Computed values

r²SCAN predicts that Cl6 Cs2 Ir1 Rb1 (Fm-3m, #225) has a lowest optical phonon at the zone centre (negative if imaginary) of 20.18 cm⁻¹. PBEsol+SOC gives As1 Lu1 Ni1 (P63/mmc, #194) (remark: doubtful) a density of states within about 0.2 eV of the Fermi level of 0.367 states/eV per atom. In the lab, ZnCu2SiS4 (Pmn21) shows a volume of 18.26 Å³/atom (296 K, diffraction). PBEsol gives ZnCu2SiS4 (Pmn21) a volume of 18 Å³ per atom. LDA gives As2 Cs3 Li3 (R-3m, #166) an elastic constant C33 of 26.80 GPa, an elastic constant C44 of 8.82 GPa, a Poisson's ratio (Hill average) of 0.350, a longitudinal speed of sound in a polycrystal of 2.607 km/s, a transverse speed of sound in a polycrystal of 1.251 km/s and an elastic Debye temperature of 133.6 K. MS0 predicts that Al1 Br3 Cs2 F3 Na1 (Fmm2, #42) has an electron effective mass of 0.49 electron masses. LDA predicts that C4 La4 O1 S3 (Cm, #8) has an electron effective mass of 2.42 electron masses. MGGAC gives As1 B1 Ga3 P3 (Amm2, #38) an electron effective mass of 0.36 electron masses. r²SCAN gives B1 In1 N2 (P-4m2, #115) (+1.5% biaxial strain in the (110) plane) a calculated band gap of 0.9 eV. Measurements on BeTe (F-43m) find a highest zone-centre phonon of 461 cm⁻¹ (film, Raman scattering). rev-vdW-DF2 gives BeTe (P-3m1) (remark: without LO-TO splitting) a highest zone-center phonon of 469 cm⁻¹. MACE-MPA-0 (machine-learned potential) gives CrB-type YSi (+3% biaxial strain in the (100) plane) a volume of 23 Å³ per atom. AM05 gives Br1 I2 Li2 Na1 (I4/mmm, #139) (at 1 GPa) a calculated band gap of 4.1 eV. HSE06 predicts that Hg2 Mg1 S6 Zn3 (P3m1, #156) has a calculated band gap of 1.8 eV.